First-principles data

## TlPbI3 (Cmcm)
B3LYP results
volume: 46.8 Å³/atom
measured: volume = 40.81 Å³/atom (diffraction)

## Ba2B6O9(OH)4 (P21)
DFT-PBEsol results
lattice constant a: 6.785 Å
lattice constant b: 8.696 Å
lattice constant c: 8.430 Å
cell angle β: 100.85 degrees

## C15 TaV2
r2SCAN+rVV10 results
formation energy: -0.12 eV/atom

## NdAlO3 (R-3c)
r2SCANh results
electronic permittivity: 4.08

## cubic Laves phase CePt2
revTPSS results
volume: 18.8 Å³/atom

## Ni2Si (Pnma)
rev-vdW-DF2 results
bulk modulus: 197 GPa
measured: bulk modulus = 147 GPa (Pbnm, third-order Birch-Murnaghan fit to 75 GPa, X-ray diffraction)

## schreibersite (Fe3P)
DFT-PBE results
spin moment of Fe: 2.21 μB
measured: ordered moment = 1.25 μB (Fe3P type, for Fe, Fe(III) site, neutron diffraction)

## YAg2 (I4/mmm, tetragonal)
DFT-PBEsol results
lattice constant a: 3.674 Å
lattice constant c: 9.115 Å
measured: a = 3.701, c = 9.201 Å (MoSi2 type)